Calculated properties

Within DFT-r2SCAN, intermetallic Y$_{2}$CuAu$_{4}$Al$_{3}$ [P-4m2] is found to have a volume per atom of 19.2 A^3/atom.
Within r²SCAN+rVV10, Nb$_{3}$SI$_{4}$Cl$_{3}$ [P3m1] is found to have a volume per atom of 27.7 A^3/atom.
the barium strontium zinc silicide BaSrZn$_{2}$Si$_{2}$ [P-3m1] was studied in DFT-r2SCAN, where its volume per atom equals 25.3 A^3/atom.
intermetallic Mn$_{4}$Ni$_{15}$Zn [P4/mmm] was studied in DFT-r2SCAN, where its volume per atom equals 11.1 A^3/atom.
Within DFT-r2SCAN, intermetallic ZrPd$_{6}$Sn [P4/mmm] is found to have a volume per atom of 16.0 A^3/atom.
Fe$_{2}$OBr$_{3}$ [C2/m] was studied in r²SCAN+U+rVV10, where its volume per atom equals 21.9 A^3/atom.
RbSrCdBr5 [C2/c] was studied in r²SCAN+rVV10, where its volume per atom equals 37.9 A^3/atom.
intermetallic Pd$_{4}$AuZn$_{3}$ [P4/mmm] was studied in DFT-r2SCAN, where its volume per atom equals 14.6 A^3/atom.
Within DFT-r2SCAN, intermetallic Ca$_{3}$Ag$_{3}$Zn$_{2}$ [Cmcm] is found to have a volume per atom of 23.2 A^3/atom.
Within DFT-r2SCAN, PdPt2Sb2 [R-3m] is found to have a volume per atom of 19.9 A^3/atom.
intermetallic CaY$_{2}$Pt$_{9}$ [R-3m] was studied in DFT-r2SCAN, where its volume per atom equals 18.4 A^3/atom.
LaRhCuSn2 [P4/nmm] was studied in DFT-r2SCAN, where its volume per atom equals 21.8 A^3/atom.
Within r²SCAN+U, the magnesium cobalt oxide MgCoO$_{3}$ [P-1] is found to have a volume per atom of 9.4 A^3/atom.
Within DFT-r2SCAN, Rb2Tl2ZnF6 [C2/m] is found to have a volume per atom of 20.9 A^3/atom.
Within DFT-r2SCAN, the potassium lithium rhodium fluoride KLiRhF$_{5}$ [C2/c] is found to have a volume per atom of 14.0 A^3/atom.
the calcium indium silicide Ca$_{4}$InSi [C2/c] was studied in DFT-r2SCAN, where its volume per atom equals 31.0 A^3/atom.
When PbAg2P2O7 (P-1) is measured, the volume is 14.17 Å³/atom (diffraction). Within DFT-r2SCAN, PbAg$_{2}$P$_{2}$O$_{7}$ [P-1] is found to have a volume per atom of 13.9 A^3/atom.
intermetallic La$_{3}$TaPd$_{12}$ [P4/mmm] was studied in DFT-r2SCAN, where its volume per atom equals 17.7 A^3/atom.
the thallium scandium neptunium sulfide Tl$_{2}$Sc$_{2}$NpS$_{6}$ [C2/m] was studied in r²SCAN+rVV10, where its volume per atom equals 25.7 A^3/atom.
the scandium hafnium rhodium boride Sc$_{2}$HfRh$_{5}$B$_{2}$ [P4/mbm] was studied in DFT-r2SCAN, where its volume per atom equals 13.9 A^3/atom.
Within DFT-r2SCAN, the silver indium neptunium sulfide AgInNpS$_{4}$ [Imma] is found to have a volume per atom of 24.2 A^3/atom.
the zinc iron aluminum oxide Zn$_{3}$Fe$_{2}$Al$_{4}$O$_{12}$ [C2/m] was studied in r²SCAN+U, where its volume per atom equals 9.9 A^3/atom.
intermetallic HfPdAu$_{6}$ [C2/m] was studied in DFT-r2SCAN, where its volume per atom equals 17.4 A^3/atom.
In the lab, C8H4O6U (C2/c) shows a volume of 11.80 Å³/atom (293 K, diffraction). C$_{8}$H$_{4}$O$_{6}$U [C2/c] was studied in r²SCAN+rVV10, where its volume per atom equals 11.4 A^3/atom.
Within DFT-r2SCAN, the cesium lithium cadmium oxide CsLiCd$_{3}$O$_{4}$ [Cm] is found to have a volume per atom of 16.0 A^3/atom.
the yttrium silver selenide YAgSe$_{2}$ [Cm] was studied in DFT-r2SCAN, where its volume per atom equals 24.5 A^3/atom.
AlGaZnTe$_{2}$Se$_{2}$ [C2] was studied in r²SCAN+rVV10, where its volume per atom equals 27.1 A^3/atom.
Within r²SCAN+rVV10, Ti(HAsO4)2·H2O [P21/c] is found to have a volume per atom of 10.5 A^3/atom.
Sr4CaAg2 [P21/m] was studied in DFT-r2SCAN, where its volume per atom equals 39.5 A^3/atom.
Within r²SCAN+rVV10, Ba3PtSb2 [Pnma] is found to have a volume per atom of 35.5 A^3/atom.
HfMnGa [Amm2] was studied in DFT-r2SCAN, where its volume per atom equals 16.2 A^3/atom.
the gadolinium cobalt aluminum germanide Gd$_{2}$CoAl$_{4}$Ge$_{2}$ [I4/mmm] was studied in DFT-r2SCAN, where its volume per atom equals 18.5 A^3/atom.